DFT results

| formula | space group | case | functional | remark | result | expt. |
|---|---|---|---|---|---|---|
| In2Au2O3S3 | No. 5 | biaxial ε_∥ = +1%, (100) plane | HSE06@PBE | - | computed bandgap energy 0.90 eV | - |
| WSe2 | - | sheet, +1% biaxial strain in its plane | PBEsol | - | computed E_g (direct) 1.559 eV | - |
| Hg2ZnCd3SSe5 | No. 156 | - | PBE | - | volumetric mass density 5.989 g/cm³; average distance from each atom to its closest neighbor 2.622 angstrom; lattice constant a 4.304 angstrom; c lattice constant 21.27 angstrom; mean distance d_avg of the 4 nearest atoms from the Hg site 2.684 angstrom | - |
| Al2GaP3 | No. 156 | - | SCAN | doubtful: it includes the strain energy of another functional's geometry | E_form -0.66 eV atom⁻¹ | - |
| GdScFe4 | F-43m | - | SevenNet-0 (machine-learned potential) | - | E_form -0.20 eV atom⁻¹ | - |
| Ta3NbO10 | Amm2 | +1.5% uniaxial strain along [100], other dimensions held | r2SCAN+SOC | - | computed bandgap energy 3.08 eV | - |
| Hf2SnGeO8 | No. 65 | - | MACE-MPA-0 (machine-learned potential) | - | wavenumber of the lowest-lying optical phonon at the Brillouin zone centre (negative if imaginary) 86.44 cm^-1 | - |
| Ru2PtNi | P-6m2 | - | PBEsol | - | wavenumber of the lowest-lying optical phonon at the Brillouin zone centre (negative if imaginary) 111.0 cm^-1 | - |
| ordered Ge0.75Sn0.25 | No. 11 | - | r2SCAN | - | computed bandgap energy 0.00 eV | - |
| Zr5CuSn3 | P63/mcm | -1.5% uniaxial strain along [0001] | PBEsol | - | computed bandgap energy 0.00 eV | - |
| LuS (lutetium monosulfide) | No. 186 | - | PBEsol | - | density of states within about 0.2 eV of the Fermi energy 1.497 states/eV per atom; average Fermi velocity 2.020 10⁵ m/s; E − E_rocksalt 592.7 meV per atom | - |
| NbSe2 (niobium diselenide) | - | two-dimensional crystal | PBE | - | work function φ 5.52 eV | - |
| InZn3 | No. 25 | - | MACE-MPA-0 (machine-learned potential) | - | E_form 0.09 eV atom⁻¹ | - |
| Ga2Al2P3As | Pm | +3.6% biaxial strain in the (100) plane | PBEsol | - | m_e* 0.10 m0 | - |
| B1 lanthanum phosphide | - | +2.4% biaxial strain parallel to (001), zero out-of-plane strain | PET-OMat-S (machine-learned potential) | - | wavenumber of the lowest-lying optical phonon at the Brillouin zone centre (negative if imaginary) 106.8 cm^-1 | - |
| FeP2 (iron diphosphide) | No. 58 | in the unit cell of FeAs2 | PBEsol | - | average distance from each atom to its closest neighbor 2.349 angstrom; mean distance d_avg of the 4 nearest atoms from the P site 2.366 angstrom | - |
| ZnSnO3 (zinc metastannate) | No. 155 | biaxial ε_∥ = +1%, (0001) plane | rigid-ion Morse (force field) | - | strain energy 2.155 meV per atom; average of the two in-plane principal stresses (tension taken as positive) 3.040 GPa | - |
| GeSi5N8 | Pm | -1.5% biaxial strain in the (001) plane | GFN1-xTB (tight binding) | - | harmonic average of the effective mass of holes over crystal directions 1.901 m0; strain energy 5.296 meV per atom; average of the two in-plane principal stresses (tension taken as positive) -4.952 GPa | - |
| cubic BaZrO3 | Pm-3m | +4.5% biaxial strain in the (001) plane, other dimensions held | GW (G₀W₀@PBE) | - | computed E_g (direct) 4.488 eV | unstrained BaZrO3 (cubic perovskite, Pm-3m): smallest direct gap = 4.86 eV (UV-visible transmittance) |
| ScBiFe2O6 | No. 146 | biaxial ε_∥ = -4.5%, (0001) plane | LDA | doubtful: the run may have ended in a false, metastable or unconverged electronic or spin state | volume 10.2 Å³/atom | - |
| SrCd3O4 | No. 221 | in the unit cell of SrEu3O4 | r2SCAN+rVV10 | doubtful | density of states within about 0.2 eV of the Fermi energy 0.018 states/eV per atom | - |
| 6H-zinc sulphide | - | - | Stillinger-Weber (force field) | - | wavenumber of the lowest-lying optical phonon at the Brillouin zone centre (negative if imaginary) 39.01 cm^-1 | - |
| α-MgCl2 | R-3m | - | BLYP+D3(BJ) | without LO-TO splitting | highest optical phonon frequency at Γ 361 cm^-1 | - |
| Pb2CuTeO6 | No. 87 | - | r2SCAN+rVV10 | doubtful | harmonic average of the effective mass of holes over crystal directions 1.029 m0 | - |